First-principles data

formula & symmetry & case & experimental value & functional & remark & result \\
\hline
MgTiPdIn & F-43m, #216 & at the lattice parameters of MgScPdIn & - & HSE & - & calculated bandgap energy 0.00 eV \\
Ba2O8IBr3 & C2, #5 & - & - & r²SCAN & - & hole effective mass (harmonic mean over directions) 1.731 m0; maximum phonon frequency at Γ (simulation cell) 743.2 cm-1 \\
zinc telluride & R3m, #160 & - & ZnTe (cubic, F-43m): band gap = 2.26 eV (300 K) & r2SCAN+D4 & - & calculated direct gap Eg,dir 1.883 eV \\
LaPdCuZn & R3m, #160 & - & - & PET-OMat-S (machine-learned potential) & without LO-TO splitting & highest Γ-point phonon frequency 192 cm-1 \\
BaGa & R-3m, #166 & under uniaxial strain of +1.5% in the [11-20] direction & - & HISS & - & average volume per atom 40.0 A^3/atom \\
CaLaNiCu & Amm2, #38 & under uniaxial strain of -3% in the [001] direction & - & PET-OMAD-S (machine-learned potential) & doubtful: it relaxed to a cell whose proportions differ from the given one's by over 8%; without LO-TO splitting & highest Γ-point phonon frequency 205 cm-1 \\
Ti3Au & P4/mmm & - & - & GGA-PBEsol & - & elastic Debye temperature θD 312.6 K \\
CsAgAsCl6 & C2, #5 & +1% strain along [001], no Poisson relaxation & - & HSE & doubtful: the average over energy may be far from the value at the Fermi level itself, and can even change the other way & DOS near EF (about ±0.2 eV) 0.486 states/eV per atom \\
ruthenium monosilicide & Pnma, #62 & at the lattice parameters of PtSi & unstrained RuSi (P213): band gap = 0.26 eV (electrical transport) & OFR2 & - & calculated bandgap energy 0.00 eV \\
chalcopyrite MgSiAs2 & I-42d & +3% biaxial strain in the (001) plane & - & SevenNet-l3i5+D3(BJ) (machine-learned potential) & without LO-TO splitting & highest Γ-point phonon frequency 376 cm-1 \\
Ge7S5SeTe & R3m, #160 & - & - & LDA & - & E_form -0.27 eV per atom \\
Zr4PdAu & I422, #97 & - & - & LDA & - & lowest zone-center optical phonon frequency (negative if imaginary) 94.08 cm-1 \\
MgCdZn2O4 & Amm2, #38 & - & - & GGA-PBEsol & - & polycrystalline transverse sound velocity 2.307 km/s; elastic Debye temperature θD 326.9 K \\
Sc2PtO2 & I4/mmm, #139 & - & - & GGA-PBEsol & - & average volume per atom 14.0 A^3/atom \\
MoAlB4 & Immm, #71 & - & - & HSE & - & DOS near EF (about ±0.2 eV) 0.204 states/eV per atom \\
BaCaLaNbO6 & I-4, #82 & - & - & BEEF-vdW & - & maximum phonon frequency at Γ (simulation cell) 733.2 cm-1 \\